Q: What does r²SCAN give for Lu<sub>2</sub>Mn<sub>3</sub>NiSi<sub>4</sub> (C222, orthorhombic)?
A: The magnetic moment is 0.7 μB per atom.

Q: What does HSE06 give for ErFe2Si2 (erbium iron silicide) (I4/mmm) (biaxial ε_∥ = -2%, (001) plane)?
A: The magnetic moment is 1.0 μB per atom.

Task: estimate the GGA-PBEsol result for CaMn<sub>2</sub>Sb<sub>2</sub> (P2<sub>1</sub>/m, monoclinic).
Answer: magnetic moment 1.0 μB per atom

Task: estimate the PBEsol+SOC result for VAu (P4/nmm).
Answer: magnetic moment 0.2 μB per atom

Task: estimate the GGA-PBEsol result for FeCu<sub>4</sub>S<sub>4</sub> (I-42m, tetragonal) (+3% uniaxial strain along [001]).
Answer: magnetic moment 0.4 μB per atom

Q: What does optB88-vdW give for alpha-Sr<sub>2</sub>VO<sub>4</sub> (+1% biaxial strain in the (001) plane)?
A: The magnetic moment is 0.1 μB per atom.

Q: What does PBEsol+SOC give for CuO<sub>2</sub>F<sub>6</sub> (P-1, triclinic) (at 1 GPa)?
A: The magnetic moment is 0.1 μB per atom.

Q: What does r²SCAN+rVV10 give for LuCoPO (P4/nmm, tetragonal) (+1.5% biaxial strain in the (001) plane, other dimensions held)?
A: The magnetic moment is 0.1 μB per atom.

Task: estimate the HISS result for Gd<sub>3</sub>ScO (Pm-3m, cubic) (at 6 GPa) (remark: not the ground state).
Answer: magnetic moment 4.9 μB per atom

Q: What does SCAN give for Li<sub>2</sub>MnSnSe<sub>4</sub> (I-4, tetragonal) (-1.5% biaxial strain in the (001) plane)?
A: The magnetic moment is 0.0 μB per atom.

Q: What does LDA give for CrFe2Pd2 (I4/mmm) (at 4.5 GPa) (remark: doubtful: the result may owe much to the strain of another method's geometry)?
A: The magnetic moment is 0.7 μB per atom.

Measurements on unstrained Co2MnGa (cubic Heusler, Fm-3m) find a saturation moment per atom of 1.01 μB.
Task: estimate the TPSS result for Heusler Co<sub>2</sub>MnGa (+1% biaxial strain in the (111) plane).
Answer: magnetic moment 1.0 μB per atom

Task: estimate the r²SCAN result for Mn2VO4 (C2/m) (remark: not the ground state).
Answer: magnetic moment 1.6 μB per atom

Q: What does LDA give for TiCoIrAl (Pmmm, orthorhombic) (remark: doubtful: the run may have ended in a false, metastable or unconverged electronic or spin state)?
A: The magnetic moment is 0.0 μB per atom.

Q: What does PBEsol+SOC give for MnCo<sub>4</sub>Ga<sub>3</sub> (R-3m, rhombohedral)?
A: The magnetic moment is 0.6 μB per atom.

Task: estimate the GGA-PBEsol result for Rh<sub>3</sub>CuNi<sub>4</sub> (P4/mmm, tetragonal).
Answer: magnetic moment 0.1 μB per atom

Task: estimate the BLYP+U result for Cs<sub>2</sub>V<sub>2</sub>Br<sub>5</sub>Cl (Amm2, orthorhombic) (remark: not the ground state).
Answer: magnetic moment 0.6 μB per atom

Q: What does rMS-RPBEl give for Rh<sub>3</sub>NiGa<sub>2</sub> (P-3m1, trigonal) (+2.25% shear strain between [0001] and [11-20])?
A: The magnetic moment is 0.3 μB per atom.

Q: What does r²SCAN give for Ni3PdAg (C2/c)?
A: The magnetic moment is 0.5 μB per atom.

Q: What does GGA-PBEsol give for Ti3Cu4 (I4/mmm) (+0.5% uniaxial strain along [001])?
A: The magnetic moment is 0.0 μB per atom.

Task: estimate the LDA result for Cr<sub>2</sub>P<sub>2</sub>O<sub>7</sub> (chromium(II) pyrophosphate) (C2/m, monoclinic) (remark: not the ground state).
Answer: magnetic moment 0.7 μB per atom

Q: What does PBEsol+SOC give for NiPtBr<sub>6</sub> (R-3, rhombohedral) (remark: not the ground state)?
A: The magnetic moment is 0.2 μB per atom.

Task: estimate the LDA result for MgFeNi2C (#123) (ε_[100] = -1%, uniaxial).
Answer: magnetic moment 0.0 μB per atom

Task: estimate the LDA result for Zr<sub>2</sub>VFe<sub>3</sub> (R-3m, rhombohedral) (remark: doubtful: it relaxed to a cell whose proportions differ from the given one's by over 8%).
Answer: magnetic moment 0.1 μB per atom

Task: estimate the GGA-PBEsol result for MoCo5 (P-62m).
Answer: magnetic moment 0.6 μB per atom

Task: estimate the OFR2 result for Mn<sub>2</sub>Ge (P6<sub>3</sub>/mmc, hexagonal) (-0.5% biaxial strain in the (0001) plane).
Answer: magnetic moment 1.5 μB per atom

Q: What does r²SCAN give for NdCoSi3 (I4mm)?
A: The magnetic moment is 0.7 μB per atom.

Task: estimate the HISS result for NiIrCo<sub>2</sub> (F222, orthorhombic) (remark: doubtful: the cell isn't fully relaxed).
Answer: magnetic moment 1.6 μB per atom

Q: What does HSE06 give for La2Mn2O3S2 (I4/mmm) (remark: not the ground state)?
A: The magnetic moment is 1.1 μB per atom.

Q: What does HSE06 give for Mn<sub>5</sub>NiSn<sub>2</sub>N<sub>2</sub> (I4/mmm, tetragonal) (remark: doubtful)?
A: The magnetic moment is 1.8 μB per atom.

Experimentally, Mn2CoAl (F-43m) has a saturation moment per atom of 0.5 μB (polycrystal, 5 K, SQUID magnetometry).
Task: estimate the mTASK result for Mn2CoAl (P4mm).
Answer: magnetic moment 2.2 μB per atom

Q: What does r²SCAN+rVV10 give for V<sub>3</sub>Cu (Pm-3n, cubic)?
A: The magnetic moment is 0.4 μB per atom.